At the DFT-PBE level, SrCaHf2O6 (P4/mmm) (at 3 GPa) shows an a-axis length of 5.793 Å, a lattice constant c of 4.095 Å, a calculated density of 7.016 g/cm^3, a mean NN distance of 2.217 Å, a smallest first-neighbour distance of hafnium of 2.048 Å and a longest Hf–neighbour distance in the first coordination sphere of 2.048 Å.
According to DFT (r2SCAN), Na₂SiO₃ (Cmc2₁, #36) (remark: doubtful) has a mh* (harmonic average over directions) of 3.304 m_e.
At the WC level, PtNiCu2 (C2/m) shows a DOS near EF (about ±0.2 eV) of 0.609 states/eV per atom and an avg. Fermi velocity vF of 4.582 10⁵ m/s.
According to PET-OMat-S (machine-learned potential), Ti₂CN (Pmm2, #25) ((100) plane strained biaxially by +2.4%) has a V/N of 10.7 Å^3/atom.
According to DFT-PBE, layered hexagonal AlN ((10-10) plane strained biaxially by -0.75%) has an E_strained − E_unstrained of 1.078 meV/atom and a ⟨σ∥⟩ (tension positive) of -2.329 GPa.
At the DFT (r2SCAN) level, an atomically thin sheet of Zr₃GeSSe₇ (remark: doubtful) shows an electron affinity of 5.79 eV.
According to DFT-PBEsol, PtAuIn4 (R-3m) (+0.75% biaxial strain in the (0001) plane) has an a-axis length of 4.590 Å, a lattice constant c of 22.18 Å, a calculated density of 10.48 g/cm^3, a mean NN distance of 2.760 Å, a smallest first-neighbour distance of platinum of 2.725 Å and a longest Pt–neighbour distance in the first coordination sphere of 2.781 Å.
At the TASK level, HfZrSe4 (P-4m2) shows a computed band-gap energy of 1.19 eV.
According to DFT-PBE, NbMoCo₆ (P-6m2, #187) (-2.4% [11-20] uniaxial strain) has a DOS near EF (about ±0.2 eV) of 0.832 states/eV per atom, a spin polarization near EF of 6.54 %, a largest single-site spin moment (m_max) of 0.438 μB, an E_strained − E_unstrained of 7.635 meV/atom and an applied uniaxial stress (σ > 0 for tension) of -8.715 GPa.
At the DFT (LDA) level, TiCr3Al2C2 (P3m1) (+3.38% shear strain between [1-100] and [11-20]) shows a computed band-gap energy of 0.00 eV.
At the PET-MAD-S 1.6 (machine-learned potential) level, β-Sn₃N₄ (P6₃/m, #176) (remark: without LO-TO splitting) shows a highest phonon wavenumber at q = 0 (without LO–TO splitting) of 755 cm^-1.
According to DFT-PBE, Pt₆ZnSi (P4/mmm, #123) has a V/N of 15.0 Å^3/atom.
Experimentally, NiBr2 (R-3m) has a volume of 24.21 Å³/atom (diffraction). According to DFT (LDA), NiBr₂ (P-3m1, #164) (C2/m before relaxation) has a V/N of 21.7 Å^3/atom.
At the PBE+rVV10L level, HfSeTe (P3m1, #156) (at 2 GPa) shows a V/N of 26.0 Å^3/atom.
At the GLLB-SC level, SnGe₂SeTe₂ (P3m1, #156) ((0001) plane strained biaxially by +1.5%) shows a computed band-gap energy of 0.55 eV.
According to PBE+rVV10L, HfVSe₄ (P4/mmm, #123) has a net magnetic moment μ of 0.33 μB per atom.
As measured, Hg3Bi2S2Cl8 (C2/m) has a volume of 26.40 Å³/atom (293 K, diffraction). At the DFT (LDA) level, Hg₃Bi₂S₂Cl₈ (C2/m, #12) shows a V/N of 24.0 Å^3/atom.
Experiment gives unstrained SnS (orthorhombic, Pnma) a band gap of 1.11 eV (single crystal, 77 K, indirect, optical absorption). According to GLLB-SC, SnS (Pnma, #62) (-2% [001] uniaxial strain) has a computed band-gap energy of 0.95 eV.
At the RPBE level, NbMoN₂ (Pmm2, #25) shows a V/N of 10.7 Å^3/atom.
At the DFT (r2SCAN) level, LaFe3B4O12 (R32) (+1.5% biaxial strain in the (0001) plane, other dimensions held) (remark: not the ground state) shows a net magnetic moment μ of 0.75 μB per atom.
At the PET-OMat-S+D3(BJ) (machine-learned potential) level, ordered YSc₀.₅Al₀.₅N₂ (R3m, #160) (remark: without LO-TO splitting) shows a highest phonon wavenumber at q = 0 (without LO–TO splitting) of 642 cm^-1.
At the CHGNet 0.3.0 (machine-learned potential) level, Ba₂BiVO₆ (P4/mmm, #123) shows a second-order elastic constant C44 of 35.77 GPa, a ν (Hill average) of 0.291, a longitudinal wave speed cL in a polycrystal of 5.024 km s⁻¹, a polycrystalline shear wave velocity of 2.726 km s⁻¹ and an elastic Debye temperature θD of 364.7 K.
According to DFT-PBEsol, WMoN₃F₃ (Cm, #8) ((100) plane strained biaxially by +1.2%) has a longest N–neighbour distance in the first coordination sphere of 1.852 Å and an out-of-plane strain ε⊥ for the (100) orientation of -0.218 %.
At the DFT-PBE level, Lu2YAl3O9 (Cmmm) (on the lattice of La2YAl3O9) shows a mean NN distance of 2.009 Å and a ⟨d⟩ from the Lu site to its 12 NNs of 2.663 Å.